CdMgSTe (space group R3m, #160) was studied in DFT-PBE (remark: doubtful), where its mean electronic relative permittivity equals 6.313 and its long-wavelength refractive index (mean over directions) equals 2.513.
Cu5FeSe6 (space group P3m1) was studied in PET-OMat-S (machine-learned potential), where its energy of formation equals -0.10 eV per atom.
Ga₂InAs₂Sb (space group Cm, #8) was studied in PET-OMat-S (machine-learned potential), where its lowest optical phonon at the zone centre (negative if imaginary) equals 54.51 cm⁻¹.
Within SCAN, Li₂NaGa₂ (space group I4/mmm, #139) is found to have a calculated band gap of 0.00 eV.
Within PBE+D3(BJ), 4H-gallium(II) selenide (biaxial ε∥ = -2.4%, (0001) plane) is found to have a volume of 23.6 Å³ per atom. In the lab, unstrained GaSe (P63mc) shows a volume of 24.41 Å³/atom (diffraction).
PtTe (space group R3̄m, #166) was studied in DFT-PBEsol, where its calculated band gap equals 0.00 eV. In the lab, it shows a band gap of 0 eV (a metal, no gap).
Within DFT-PBE, Ti₂MoIrSi₄ (space group Pm, #6) (biaxial ε∥ = -3%, (001) plane) is found to have a volume of 14.2 Å³ per atom.
BaHg2Si2Se7 (space group Pc) was studied in DFT-r2SCAN, where its calculated band gap equals 1.46 eV.